With DFT-r2SCAN, we obtain for the (001) surface of AuAl16Ti7O40 (space group Fmm2) a specific surface energy of 1.3 J/m^2.

Calculations on a (011)-oriented Ir8As23Se surface (space group Pm) with DFT-r2SCAN yield a specific surface energy of 1.3 J/m^2.

Calculations on Ga3AuSc4 (space group P4/mmm) with r2SCAN+rVV10 yield a shear modulus μ of 39 GPa and a Young modulus of 102 GPa.

With vdW-DF-cx, we obtain for α-GeSe (space group Pnma) a density ρ of 5.61 g/cc and a decomposition energy (negative if stable) of 7 meV per atom. As measured, it has a density of 5.6 g/cm³ (orthorhombic, 298 K).

Calculations on NbSiO4 (space group I4_1/a) with DFT-r2SCAN yield a formation energy from the elements of -2.8 eV atom⁻¹.

Calculations on GaFe3Si2 (space group P4/mmm) with DFT-r2SCAN yield a bulk modulus B of 248 GPa.

Calculations on Ti2HfN4 (space group Pnma) with DFT-r2SCAN yield a magnetic moment per atom of 0.0 Bohr magnetons per atom.

Calculations on Hf3Ge2 (space group P4/mbm) with r2SCAN+rVV10 yield a shear modulus μ of 96 GPa and a Young modulus of 236 GPa.

With DFT-r2SCAN, we obtain for a neutral indium vacancy in InAgTm2 (space group P4/mmm) (remark: 4f moments left out) a net moment change per monovacancy (ΔM_vac) of 0.00 μ_B.

Calculations on the (120) surface of CePd7Au4 (space group P-1) with RPBE yield a WF of 4.4 eV.

Calculations on Cs2Pd3S4 (space group Fmmm) with r2SCAN+rVV10 yield a cell volume per atom of 26 Å3/atom. When Cs2Pd3S4 (C2/m) is measured, the volume is 25.94 Å³/atom (diffraction).

Calculations on Al7CuSr2 (space group P-4m2) with revTPSS yield a cell volume per atom of 21 Å3/atom.